DFT results

LiTcO₃ (space group R3c, #161), bands: r2scan, kelvin: 600 by r2SCAN+DMFT on the frontier bands at 600 K, paramagnetic -> paramagnet's gap by DMFT on the frontier bands 0.0 eV, paramagnet's lasting local moment along one axis by DMFT on the frontier bands 0.9 μB
K7Nb4Se12 (space group P-62m), bands: r2scan, kelvin: 600 by r2SCAN+DMFT on the frontier bands at 600 K, paramagnetic -> paramagnet's gap by DMFT on the frontier bands 0.0 eV, paramagnet's lasting local moment along one axis by DMFT on the frontier bands 0.7 μB
monoclinic vanadium sesquioxide, u: 3.5, j: 0.45, bands: r2scan, kelvin: 600 by r2SCAN+DMFT on the frontier bands at 600 K with U = 3.5 eV and J = 0.45 eV, paramagnetic -> paramagnet's gap by DMFT on the frontier bands 0.0 eV, paramagnet's lasting local moment along one axis by DMFT on the frontier bands 1.7 μB; vs lab value: V2O3 (monoclinic, antiferromagnetic insulator, C2/c): band gap 0.75 eV (single crystal, optical conductivity)
AcRuO₃ (space group Pm3̄m, #221), bands: r2scan, kelvin: 600 by r2SCAN+DMFT on the frontier bands at 600 K, paramagnetic -> paramagnet's gap by DMFT on the frontier bands 0.0 eV, paramagnet's lasting local moment along one axis by DMFT on the frontier bands 0.6 μB
cubic BaMoO₃, bands: r2scan, kelvin: 600 by r2SCAN+DMFT on the frontier bands at 600 K, paramagnetic -> paramagnet's gap by DMFT on the frontier bands 0.0 eV, paramagnet's lasting local moment along one axis by DMFT on the frontier bands 0.6 μB
rutile vanadium dioxide (space group P4₂/mnm, #136), bands: r2scan, kelvin: 600 by r2SCAN+DMFT on the frontier bands at 600 K, paramagnetic -> paramagnet's gap by DMFT on the frontier bands 0.0 eV; vs lab value: VO2 (P21/c): optical gap 0.6 eV (threshold of d-d transitions, optical absorption)
Ba2MoO4 (space group I4/mmm), bands: r2scan, kelvin: 600 by r2SCAN+DMFT on the frontier bands at 600 K, paramagnetic -> paramagnet's gap by DMFT on the frontier bands 0.0 eV, paramagnet's lasting local moment along one axis by DMFT on the frontier bands 1.2 μB